Computed values

1. CaCu$_{2}$Pt$_{3}$ (space group P6/mmm, #191): r2SCAN meta-GGA A({0001})/A$_{total}$ from the Wulff construction 2.5 %
2. CuGaSe$_{3}$Zn (space group Cm, #8): the study of doping limits (r²SCAN, against HSE06's band edges) E$_{CBM}$ − E$_{pin}$ for n-type doping 0.32 eV, Fermi-level limit for hole doping, measured upward from the top of the valence band -0.07 eV, lesser of the p-type doping limit above E$_{V}$ and the n-type doping limit below E$_{C}$ -0.07 eV
3. Ba$_{3}$Ge$_{5}$ (space group Cmcm, #63), (111)-oriented surface: r2SCAN meta-GGA (remark: on (111), C next to Ba, O to Ba and Ge) energy barrier for CO$_{2}$ dissociation from the molecularly adsorbed state (r²SCAN) 1.38 eV, r2SCAN transition-state energy for CO$_{2}$ dissociation -0.49 eV, final-state energy for CO$_{2}$ dissociation onto adjacent sites (r2SCAN) -0.80 eV
4. Al$_{8}$Mn$_{4}$Zr (space group I4/mmm, #139): r2SCAN meta-GGA shear elastic modulus 82 GPa, tensile modulus 197 GPa
5. Nd3AgSiS7 (space group P63): HSE06 hybrid DFT (remark: 4f levels left out) calculated band gap E$_{g}$ 2.60 eV
6. C$_{4}$FeY$_{2}$ (space group Ibam, #72): r2SCAN meta-GGA elongation of the equilibrium morphology 1.44, Wulff shape flatness 1.28, area fraction of the dominant facet family in the Wulff shape 38 %, weighted surface energy of the Wulff shape 1.341 J m⁻², formation energy of a 5 nm nanoparticle -0.200 eV atom⁻¹, equilibrium morphology sphericity 0.87
7. Ba$_{3}$NaO$_{6}$Sb (space group R$\bar{3}$c, #167): r2SCAN meta-GGA K$_{0}$ 90 GPa
8. LuMoO4 (space group P2/c), no spin: r2SCAN meta-GGA calculated density 7.97 g/cm3, cohesive energy per atom 6.40 eV atom⁻¹, density of states at the Fermi energy 0.452 per eV per atom
9. Ir$_{2}$La$_{3}$ (space group R$\bar{3}$, #148), (0001)-oriented surface: r2SCAN meta-GGA surface energy γ 0.87 J m⁻²
10. Ca2Mg2P3 (space group C2/m), (10-1) surface: r2SCAN meta-GGA ionisation energy 3.64 eV
11. AgCuZnGeTe4 (space group I-4), elements: metals: r²SCAN+rVV10 minimum site-exchange energy of two unlike atoms 0.13 eV
12. CuMg$_{3}$Sc$_{4}$ (space group P4/mmm, #123), (110)-oriented surface: r2SCAN meta-GGA surface energy γ 1.18 J m⁻²
13. Ni7PtSi8 (space group P-1), (02-1) surface, no spin: r²SCAN+rVV10 surface energy γ 2.15 J m⁻²
14. Na2ReO3 (space group P21/m): HSE06 hybrid DFT calculated direct band gap 2.83 eV, calculated band gap with SOC 2.73 eV
15. Co$_{2}$O$_{8}$Te$_{3}$ (space group C2/c, #15), (111)-oriented surface: r²SCAN+rVV10 surface energy γ 0.57 J m⁻²
16. Sr6ZnHf(BO3)6 (space group R-3): r2SCAN meta-GGA cell volume per atom 12.2 Å³/atom
17. monoclinic digallium trisulfide: HSE06 hybrid DFT calculated direct band gap 2.98 eV; vs lab value: band gap 3.05 eV (monoclinic, single crystal, 300 K, thermoreflectance)
18. InS$_{2}$Sc (space group P6$_{3}$/mmc, #194): r2SCAN meta-GGA ΔE$_{f}$ -1.51 eV atom⁻¹
19. ordered Mg$_{0.25}$Cd$_{0.25}$Zn$_{0.5}$S (space group I$\bar{4}$, #82): HSE06 hybrid DFT calculated band gap E$_{g}$ 3.27 eV
20. Be$_{2}$GaTi$_{2}$ (space group P4/mbm, #127): r2SCAN meta-GGA calculated density 4.73 g/cm3, energy relative to competing phases 13 meV atom⁻¹, cohesive energy per atom 4.32 eV atom⁻¹, density of states at the Fermi energy 0.41 per eV per atom
21. barium copper sulfide fluoride (space group P4/nmm, #129): the study of doping limits (r²SCAN+rVV10, against HSE06's band edges) Fermi-level limit for hole doping, measured upward from the top of the valence band -0.76 eV, E$_{CBM}$ − E$_{pin}$ for n-type doping 1.803 eV
22. Al$_{2}$S$_{2}$Se (space group I4$_{1}$md, #109), (310)-oriented surface: r2SCAN meta-GGA surface energy γ 0.52 J m⁻²
23. β-hafnium fluoride: r2SCAN meta-GGA calculated direct band gap 6.26 eV
24. N$_{2}$TlY$_{3}$ (space group P6$_{3}$/mmc, #194), (0001)-oriented surface: r2SCAN meta-GGA (remark: on the Y side of (0001), nearest to Y) H$_{2}$ dissociation barrier starting from the gas-phase molecule at the r2SCAN level 0.155 eV, r2SCAN transition-state energy for H$_{2}$ dissociation 0.16 eV
25. GeSiO4 (space group I-4): r²SCAN, with faces that a learned potential relaxed and DFT didn't energy of formation of a 5 nm nanocrystal based on surface slabs optimised with an ML potential instead of DFT -2.138 eV atom⁻¹
26. Nd3BiO6 (space group R-3): the study of doping limits (r²SCAN, against HSE06's band edges) Fermi-level limit for hole doping, measured upward from the top of the valence band 0.41 eV
27. CuMn2O6 (space group P-31m): r²SCAN+U+rVV10 cell volume per atom 9.3 Å³/atom
28. F$_{4}$Mn$_{3}$O$_{2}$ (space group P4$_{2}$/mnm, #136): r²SCAN+U K$_{0}$ 104 GPa
29. NbPtTe$_{5}$ (space group Cmcm, #63), (010)-oriented surface: RPBE O adsorption energy (RPBE) 1.414 eV, OOH adsorption energy (RPBE) 4.69 eV, RPBE adsorption energy of O relative to that of OOH -3.28 eV
30. Cu$_{2}$HgS$_{2}$Se$_{2}$Sn (space group C2, #5), Pd interstitial defect: the study of a defect (r²SCAN, against HSE06's band edges) E$_{form}$ (mid-gap Fermi level, growth conditions favoring the defect) 1.52 eV, interstitial formation energy at mid-gap (elemental reference) 0.86 eV
31. VMo4Si3 (space group I4/mcm), (110) surface: r2SCAN meta-GGA surface energy γ 2.40 J m⁻²
32. Al$_{4}$Ga$_{2}$O$_{9}$ (space group C2/m, #12): HSE06 hybrid DFT calculated direct band gap 5.63 eV, calculated band gap with SOC 5.53 eV